Computed values

DFT-PBEsol run on tetragonal ordered Sc0.8In0.2N [I4/mmm, #139] finished: bulk modulus = 205 GPa
PET-OMAD-S+D3(BJ) (machine-learned potential) run on monoclinic InGaSeTe [Cm, #8] (remark: doubtful: it relaxed to a cell whose proportions differ from the given one's by over 8%) finished: bulk modulus = 43 GPa
DFT-PBEsol run on Ti4Pt4SnPb3 [P-43m] finished: bulk modulus = 140 GPa
DFT-PBE run on 3R-AgInO2 finished: bulk modulus = 108 GPa
PET-OMat-S (machine-learned potential) run on tetragonal Ni6TlAlN2 (nickel thallium aluminum nitride) [P4/mmm, #123] finished: bulk modulus = 174 GPa
DFT-PBEsol run on orthorhombic IrPdSi2 (iridium palladium silicide) [Pmn2_1, #31] finished: bulk modulus = 208 GPa
Stillinger-Weber (force field) run on rhombohedral Cd2Zn3Se2Te3 [R3m, #160] finished: bulk modulus = 55 GPa
DFT-PBEsol run on monoclinic Li3GaAl2O6 (lithium gallium aluminum oxide) [C2/m, #12] finished: bulk modulus = 143 GPa
MACE-MPA-0 (machine-learned potential) run on trigonal In2AlPAs2 [P3m1, #156] finished: bulk modulus = 62 GPa
revPBE+D3(BJ) run on monoclinic Se [C2, #5] finished: bulk modulus = 35 GPa; vs measured: Se (hexagonal, P3121): bulk modulus = 9.27 GPa (piston displacement)
rev-vdW-DF2 run on monoclinic SnPtS4 (tin platinum sulfide) [P2/m, #10] finished: bulk modulus = 44 GPa
Stillinger-Weber (force field) run on tetragonal Zn4TeSeS2 [P-42m, #111] finished: bulk modulus = 81 GPa
PET-OMat-S (machine-learned potential) run on Li2MgBi [P4/mmm] finished: bulk modulus = 31 GPa
DFT-PBEsol run on cubic ordered Mg0.25Zn0.75O [P-43m, #215] finished: bulk modulus = 138 GPa
DFT-PBE run on CrTaO4 [Cmmm] finished: bulk modulus = 215 GPa; vs measured: CrTaO4 (alloy, P42/mnm): bulk modulus = 181 GPa
DFT-PBEsol run on cubic ordered PbSe0.25S0.75 [Pm-3m, #221] finished: bulk modulus = 55 GPa
RPBE run on cubic NaI (sodium iodide) [F-43m, #216] finished: bulk modulus = 11 GPa; vs measured: NaI (Fm-3m): bulk modulus = 15 GPa (isothermal, static compression)
DFT-PBE run on tetragonal Sr-Sn-Pb compound SrSnPb2 [P4/mmm, #123] finished: bulk modulus = 37 GPa
MACE-MPA-0 (machine-learned potential) run on tetragonal ordered Ta0.6Nb0.4C [I4/mmm, #139] finished: bulk modulus = 366 GPa
PET-OMat-S+D3(BJ) (machine-learned potential) run on trigonal ordered GaTe0.5Se0.5 [P-3m1, #164] finished: bulk modulus = 28 GPa
GFN1-xTB (tight binding) run on BN [F-43m] finished: bulk modulus = 390 GPa; vs measured: bulk modulus = 400 GPa (zinc blende, 300 K)
PET-OMat-S (machine-learned potential) run on trigonal MgGeN2 [P3m1, #156] finished: bulk modulus = 125 GPa
SevenNet-0 (machine-learned potential) run on monoclinic CsRbBi2F8 (cesium rubidium bismuth fluoride) [P2/m, #10] finished: bulk modulus = 40 GPa
MACE-MPA-0 (machine-learned potential) run on orthorhombic Mg2Zn2S3Te [Amm2, #38] finished: bulk modulus = 51 GPa